First-principles data

Within PBE+D3(BJ), PbF4 (lead(IV) fluoride) in I4/mmm (remark: doubtful) is found to have a c of 8.206 angstrom and a minimum first-shell distance around F of 1.982 angstrom. In experiments on PbF4 (I4/mmm), a = 4.247, c = 8.03 Å (diffraction).